Simulation summary

1. h-boron nitride in P6$_{3}$/mmc, +1% uniaxial strain along [1-100]: GFN1-xTB (tight binding) energy relative to the unstrained structure 2.185 meV atom⁻¹, σ (uniaxial, tension positive) 7.616 GPa
2. Hg$_{2}$SeTe in P$\bar{4}$m2: GGA-PBE (remark: doubtful) arithmetic mean of the Voigt and Reuss shear moduli 11.66 GPa, Young's modulus (Voigt–Reuss–Hill average) 31.74 GPa, second-order elastic constant C$_{11}$ 58.98 GPa, second-order elastic constant C$_{12}$ 23.07 GPa, second-order elastic constant C$_{13}$ 33.16 GPa, second-order elastic constant C$_{33}$ 47.11 GPa
3. SnSi$_{4}$CGe$_{4}$ in R3m: r²SCAN cell volume per atom 20.4 Å3/atom
4. FeSi (iron monosilicide) in P6$_{3}$/mmc: MACE-MPA-0 (machine-learned potential) cell volume per atom 14.9 Å3/atom
5. Pb4Hg4S7Se in Cm: GGA-PBE (remark: doubtful) electron effective mass 0.35 m_e
6. RhIn3 in P42/mnm: GGA-PBE calculated E$_{g}$ 0.00 eV
7. alpha-Bi$_{2}$SeO$_{5}$, -0.8% biaxial strain in the (001) plane: PBE+D3(BJ) energy relative to the unstrained structure 0.529 meV atom⁻¹, mean in-plane stress σ$_{∥}$ (positive = tensile) -0.711 GPa
8. In3Ga2Al2P7 in R3m, +2.4% biaxial strain in the (10-10) plane, other dimensions held: DFT-LDA average nearest-neighbor distance 2.416 angstrom, d$_{min}$(Al–first shell) 2.384 angstrom, maximum first-shell bond length around aluminum 2.442 angstrom
9. Ti2SnGeO8 in Cmm2: GGA-PBEsol cell volume per atom 10.6 Å3/atom
10. WMoTe4 in P-6m2, -0.8% biaxial strain in the (0001) plane: DFT-LDA cell volume per atom 23.5 Å3/atom
11. Cu2CdWO4 in I4mm: GGA-PBEsol cell volume per atom 15.9 Å3/atom
12. SrHfS3 in P4mm: GGA-PBEsol cell volume per atom 24.1 Å3/atom
13. KScSTe in Pmm2: SCAN (remark: doubtful) hole effective mass (harmonic mean over directions) 0.743 m_e
14. B6N5As in Cm: r²SCAN cell volume per atom 7.1 Å3/atom
15. Li$_{6}$O$_{2}$ClBr in P4/mmm: DFT-LDA (remark: without LO-TO splitting) highest phonon wavenumber at q = 0 (without LO–TO splitting) 606 1/cm
16. Ge$_{7}$Sn in P3m1: GFN1-xTB (tight binding) (remark: without LO-TO splitting) highest phonon wavenumber at q = 0 (without LO–TO splitting) 252 1/cm [measured: Ge0.875Sn0.125 (alloy, diamond cubic, biaxially strained, Fd-3m): highest zone-centre phonon = 295 cm⁻¹ (film, 125 K, Raman spectroscopy)]
17. HfPtSi in F-43m: GGA-PBE (remark: without LO-TO splitting) highest phonon wavenumber at q = 0 (without LO–TO splitting) 252 1/cm
18. Pb3GeSn2 in P3m1, at 4 GPa: r²SCAN volume change -8.374 %
19. NiMn in P4/mmm: GGA-PBE largest on-site spin moment 2.783 Bohr magnetons
20. Sn$_{2}$SiS$_{4}$ in P2$_{1}$/c, +4.5% uniaxial strain along [010], other dimensions held: HSE06@PBE calculated lowest direct bandgap 2.807 eV [measured: unstrained Sn2SiS4 (monoclinic, P21/c): band gap = 2.0 eV]
21. PbCdSe$_{2}$ in I4/mcm: MACE-MPA-0 (machine-learned potential) (remark: without LO-TO splitting) highest phonon wavenumber at q = 0 (without LO–TO splitting) 161 1/cm
22. VRuSi in F$\bar{4}$3m: GGA-PBEsol incompressibility 199 GPa
23. Pb$_{2}$ZnSTe$_{2}$ in P3m1: RPBE ΔE$_{f}$ -0.36 eV atom⁻¹
24. Bi$_{2}$TeSe in P3m1, -1% biaxial strain in the (0001) plane: HSE06@PBE (remark: doubtful: the k-points may have missed a band edge, or a crossing of bands) calculated E$_{g}$ 0.44 eV
25. In$_{4}$Al$_{2}$N$_{5}$P in P3m1: DFT-LDA ΔE$_{f}$ -0.43 eV atom⁻¹
26. AlTaO$_{4}$ (aluminum tantalate) in Cmc2$_{1}$, +2.25% shear strain between [001] and [010]: GGA-PBEsol energy relative to the unstrained structure 1.858 meV atom⁻¹, τ$_{shear}$ 2.229 GPa
27. RhGe (rhodium germanide) in Pm$\bar{3}$m, +2.25% shear strain between [110] and [001]: GGA-PBE average nearest-neighbor distance 2.641 angstrom, d$_{min}$(Rh–first shell) 2.641 angstrom, maximum first-shell bond length around rhodium 2.698 angstrom
28. Au$_{2}$H$_{2}$PCl in Pm: PBE+D3(BJ) electron effective mass 0.24 m_e
29. CsCl-type TlBr in Pm-3m: r²SCAN cell volume per atom 31.8 Å3/atom [measured: volume = 31.52 Å³/atom (diffraction)]
30. TiSiO$_{4}$ (titanium orthosilicate) in F$\bar{4}$3m: MACE-MPA-0+D3(BJ) (machine-learned potential) arithmetic mean of the Voigt and Reuss shear moduli 25.99 GPa, Young's modulus (Voigt–Reuss–Hill average) 72.09 GPa, second-order elastic constant C$_{11}$ 127.8 GPa, second-order elastic constant C$_{12}$ 95.69 GPa, second-order elastic constant C$_{44}$ 35.91 GPa, Poisson's ratio from the Hill-averaged bulk and shear moduli 0.387
31. AgCu$_{7}$O$_{4}$ in C2/m, +4.5% biaxial strain in the (001) plane: PBE0 calculated E$_{g}$ 2.50 eV
32. Sc$_{4}$N$_{3}$F$_{3}$ in C2, +1% uniaxial strain along [100]: PET-MAD-S 1.6 (machine-learned potential) cell volume per atom 12.9 Å3/atom